[DFT-r2SCAN] alpha-Sn (space group Fd-3m), at 1 GPa: average volume per atom = 34.6 Å^3/atom [measured: Sn (Fd-3m) at ambient pressure: volume = 34.19 Å³/atom (diffraction)]
[DFT-PBEsol] alpha-Ti (space group P63/mmc): average volume per atom = 16.7 Å^3/atom [measured: volume = 17.64 Å³/atom (diffraction)]
[DFT-PBEsol] tetragonal AgMo₃ (space group P4/mmm): average volume per atom = 15.7 Å^3/atom
[DFT-PBE] tetragonal BeZnS₂ (space group P-4m2), -1.2% uniaxial strain along [001]: average volume per atom = 17.2 Å^3/atom
[GFN1-xTB (tight binding)] zincblende BP, +1% uniaxial strain along [111]: average volume per atom = 12.1 Å^3/atom [measured: unstrained BP (F-43m): volume = 11.77 Å³/atom (diffraction)]
[PET-OMAD-S (machine-learned potential)] Hf2Cd (space group I4/mmm): average volume per atom = 20.9 Å^3/atom
[DFT-PBE] stishovite (SiO2) (space group P42/mnm), at 7.5 GPa: average volume per atom = 7.8 Å^3/atom [measured: SiO2 (P42/mnm) at ambient pressure: volume = 7.75 Å³/atom (diffraction)]
[PET-OMAD-S (machine-learned potential)] ZnSnSb2 (space group I-42d): average volume per atom = 30.9 Å^3/atom
[DFT-PBEsol] trigonal ScAlGaN₃ (space group P3m1): average volume per atom = 9.7 Å^3/atom
[DFT-PBEsol] rutile SnO₂ (space group P4₂/mnm), -0.5% biaxial strain in the (001) plane: average volume per atom = 12.1 Å^3/atom [measured: unstrained SnO2 (P42/mnm): volume = 11.91 Å³/atom (diffraction)]
[SevenNet-l3i5 (machine-learned potential)] trigonal MgGeN₂ (space group P3m1), +1.5% biaxial strain in the (0001) plane: average volume per atom = 12.6 Å^3/atom
[DFT-PBEsol] antiperovskite Ni₃InN: average volume per atom = 11.1 Å^3/atom